First-principles data

| compound | space group | measured | functional | result |
|---|---|---|---|---|
| tetragonal AlLiO₂ | I4₁/amd | AlLiO2 (P41212): quadrupole coupling = 3.33 MHz (for Al, for ²⁷Al, by nuclear magnetic resonance, on a single crystal) | r2SCAN | absolute value of eQV_zz/h at the aluminum nucleus 5.97 MHz; highest pure quadrupole resonance frequency of aluminum 1.79 MHz; electric field gradient Vzz at O -4.13 ×10²¹ V/m²; oxygen electric field gradient (EFG) asymmetry parameter 0.62; absolute value of eQV_zz/h at the oxygen nucleus 2.55 MHz; highest pure quadrupole resonance frequency of oxygen 0.719 MHz |
| rhombohedral Cl₁₈GdKNb₆ | R3 | - | r2SCAN+rVV10 | absolute value of eQV_zz/h at the gadolinium nucleus 29.9 MHz; highest pure quadrupole resonance frequency of gadolinium 14.9 MHz |